Computed values

[EAM (force field)] AgCo (P63/mmc, No. 194): polycrystalline shear modulus in the Voigt-Reuss-Hill approximation = 49.10 GPa, Hill-averaged Young's modulus = 132.7 GPa, C11 = 226.6 GPa, C12 = 129.6 GPa, C13 = 100.3 GPa, C33 = 228.9 GPa
[r²SCAN] AuInSn2 (P4/mmm), (110) surface, 4.8 Å film (remark: doubtful): N(E) within ~0.2 eV of EF = 0.477 states/eV per atom
[GGA-PBEsol] InAlYN3 (P3m1, No. 156), (11-20)-oriented surface, 6.5 Å thin film: average nearest-neighbour interatomic distance = 2.039 Å, separation of the film's two opposite outermost atomic planes = 5.276 Å, shortest nearest-neighbor distance = 1.857 Å
[GGA-PBEsol] NiPt2Co (Pmmm, No. 47), (1 1 0)-oriented surface, 6.4 Å thin film: work function Φ = 5.38 eV
[r2SCAN+D4] Li4AgCuSb2 (R3m), (11-20) surface, 4.6 Å film: E_vac − E_CBM = 2.66 eV
[GGA-PBEsol] AlGaN2 (R-3m, No. 166), (11-20)-oriented surface, 7.3 Å thin film: surface energy γ = 2.67 J/m^2
[MS2] CaGa (Cmcm), Sn substituting for Ga, 25% Sn: N(E) within ~0.4 eV of EF = 0.510 states/eV per atom
[GGA-PBE] hexagonal CdTe, (10-10)-oriented surface, 16.2 Å thin film: calculated band gap = 1.09 eV; vs experiment: CdTe (wurtzite, P63mc): band gap = 1.53 eV (nanostructure, micro-photoluminescence)
[GGA-PBE] Ga8LaNa (C2/m, No. 12), (0 1 0)-oriented surface, 6.6 Å thin film: calculated band gap = 0.00 eV
[DFT-LDA] YCI (C2/m, No. 12), neutral Y monovacancy, simulation box of 24 atoms: N(E) within ~0.4 eV of EF = 0.223 states/eV per atom
[PET-OMAD-S (machine-learned potential)] Mo3TlSe3 (P63/m), Ag substituting for Tl, 1 in 4: substitution energy = 1.32 eV
[GGA-PBEsol] theta-Ga2Cu (P4/mmm, No. 123), Pb-for-Ga substitution, substituted fraction x = 1/16: lattice constant a = 2.849 Å, lattice parameter c = 5.838 Å, average of the 9 shortest interatomic distances from the doping site = 2.848 Å, ΔV_atom/V_atom = 3.671 %
[GGA-PBEsol] In2Sc2YN5 (Immm, No. 71), (0 1 0)-oriented surface, 4.7 Å thin film: ionization energy = 3.84 eV
[HSE] Al2NP (R3m, No. 160), (11-20)-oriented surface, 3.4 Å thin film: ionization energy = 6.46 eV
[GGA-PBEsol] FePtNi2 (Imma), (110) surface, 8.5 Å film: average nearest-neighbour interatomic distance = 2.484 Å, separation of the film's two opposite outermost atomic planes = 6.430 Å, shortest nearest-neighbor distance = 2.424 Å
[GGA-PBEsol] Pt2GeSi (Pmc21, No. 26), (0 1 0)-oriented surface, 6.1 Å thin film (remark: doubtful: it includes the strain energy of another functional's geometry): surface energy γ = 2.01 J/m^2
[GGA-PBEsol] LaB6 (Pm-3m, No. 221), neutral C interstitial defect, simulation box of 28 atoms: N(E) within ~0.4 eV of EF = 0.121 states/eV per atom
[rVV10] Al2BN3 (Amm2, No. 38) (remark: doubtful: the cell and its end members may not have kept one structure): mixing energy relative to BN and AlN in the P-6m2 structure = 109.6 meV/atom
[GGA-PBE] ZnPd4Mn (P21/m, No. 11), neutral Mn on the Pd site (next to 2 Mn, 8 Pd and 3 Zn), simulation box of 24 atoms (remark: not the ground state): average nearest-neighbor outward relaxation at the defect site = -0.006 Å, maximum host-atom displacement = 0.150 Å
[AM05] WMoGe2Si2 (I41md, No. 109) (remark: doubtful: it includes the strain energy of another functional's geometry): ΔHf = -0.34 eV/atom
[AM05] wurtzite GaSb, Te-for-Sb substitution, 5.56% Te-doped: calculated energy of the lowest unoccupied state relative to the highest occupied state = 0.000 eV
[GGA-PBE] NaH (Fm-3m, No. 225), (1 1 0)-oriented surface, 8.5 Å thin film: surface energy γ = 0.46 J/m^2
[GGA-PBE] AlGa5As6 (P3m1, No. 156), neutral F interstitial defect, 36-atom cell, chemical potentials of the pure elements (remark: doubtful): formation enthalpy = -2.43 eV
[r²SCAN] LaCu2Ge2 (I4/mmm): lattice constant a = 4.216 Å, lattice parameter c = 10.16 Å; vs experiment: a = 4.265, c = 10.17 Å (CeAl2Ga2 type)